Computed values

trigonal ordered Hf0.5Zr0.5SSe (P3m1) | r2SCAN+rVV10 | ρ_calc: 5.670 g/cc | average nearest-neighbor distance: 2.596 angstrom
tetragonal Pt-Co compound PtCo4 (I4/m) | DFT-LDA (remark: doubtful: it includes the strain energy of another functional's geometry) | E_form: -0.01 eV per atom
tetragonal ordered ScAs0.5Sb0.5 (P4/mmm) | DFT (r2SCAN) | DOS near E_F (about ±0.4 eV): 0.134 states/eV per atom
monoclinic Ti-Pd-Au compound Ti4Pd3Au (Pm) | hybrid DFT (HSE06) | net magnetic moment μ: 0.45 μB per atom
IrCo4Ni3 (C2/m) | DFT (r2SCAN) | lattice parameter along the a axis: 16.51 angstrom | lattice parameter b: 2.544 angstrom | lattice constant c: 4.304 angstrom | ρ_calc: 11.12 g/cc | average nearest-neighbor distance: 2.478 angstrom | β angle of the conventional unit cell: 94.03 degrees
orthorhombic ordered ZnGeP0.5As1.5 (Fmm2) | DFT (r2SCAN) | V/N: 21.8 Å^3/atom
rhombohedral CsNa2As (cesium sodium arsenide) (R-3m) | hybrid DFT (HSE06) | computed minimum vertical band gap: 0.648 eV | hole effective mass m_h* harmonically averaged over directions: 0.312 m_e
tetragonal Cu6MgGe (copper magnesium germanide) (P4/mmm) | PET-OMat-S (machine-learned potential) | E_form: -0.03 eV per atom
triclinic KO4Se (P-1) | DFT (r2SCAN) | V/N: 17.0 Å^3/atom
α-CF4, (001) biaxial strain, ε = +0.5% | r2SCAN+D3(BJ) | strain energy per atom: 0.025 meV atom⁻¹ | half-trace of the in-plane stress tensor (compression negative): 0.079 GPa
tetragonal CaLaFe4Ge4 (calcium lanthanum iron germanide) (P4/mmm) | DFT (PBEsol) | E_form: -0.43 eV per atom
Mo4RhPt (F-43m) | PET-OMat-S (machine-learned potential) | V/N: 15.9 Å^3/atom
ZrCoAs (P4/nmm) | DFT (r2SCAN) | DOS near E_F (about ±0.2 eV): 0.718 states/eV per atom
orthorhombic ordered Al0.2In0.4Ga0.4N (Immm) | DFT (r2SCAN) (remark: doubtful) | hole effective mass m_h* harmonically averaged over directions: 0.551 m_e
monoclinic Se2SnTe2Ti (P2/m) | rVV10 (remark: without LO-TO splitting) | ω_max(Γ): 243 1/cm
rhombohedral Hf2PtS6 (hafnium platinum sulfide) (R-3), in the unit cell of Hf2PtSe6 | rev-vdW-DF2 | modulus of rigidity (Hill average): 11.89 GPa | polycrystalline Young's modulus (Hill): 27.80 GPa | elastic modulus C11: 82.66 GPa | elastic modulus C12: 21.35 GPa | elastic modulus C13: -0.70 GPa
hexagonal PtGe (platinum germanide) (P6_3/mmc) | RPA@r2SCAN | E_form: -0.39 eV per atom; vs experiment: PtGe (Pnma): formation enthalpy = -91 kJ/mol (by direct synthesis calorimetry)
tetragonal V-Pt-Zn compound V2Pt3Zn (P4/mmm), (110) biaxial strain, ε = -1.6% | DFT (r2SCAN) | lattice strain Δd/d_0 of the (110) planes: 1.705 %
zincblende OSr (F-43m) | rigid-ion Morse (force field) | elastic-constant Debye temperature T_D: 142.2 K; vs experiment: OSr (rock salt, Fm-3m): Debye temperature = 438.5 K (296 K, from elastic constants, Hill average of single-crystal elastic constants, ultrasonic pulse)
β-Al2O5Ti (Cmcm), under uniaxial strain of +2% in the [001] direction | rigid-ion Morse (force field) (remark: doubtful: it relaxed to a cell whose proportions differ from the given one's by over 8%) | V/N: 10.3 Å^3/atom
C15H15N3O2 (P-1), at 2 GPa | HSE06+D3(BJ) | computed bandgap energy: 1.84 eV
monoclinic S5SeTiZr2 (Cm) | rev-vdW-DF2 | computed bandgap energy: 0.31 eV
monoclinic ordered GeTe0.5S1.5 (C2), under uniaxial strain of +0.5% in the [010] direction | DFT (PBEsol) | electron effective mass m*: 0.55 m_e
monoclinic C3H9ClSi (P2_1/m), [001]–[010] shear strain: +1.8% | r2SCAN+D3(BJ) | strain energy per atom: 0.038 meV atom⁻¹ | shearing stress (τ): 0.064 GPa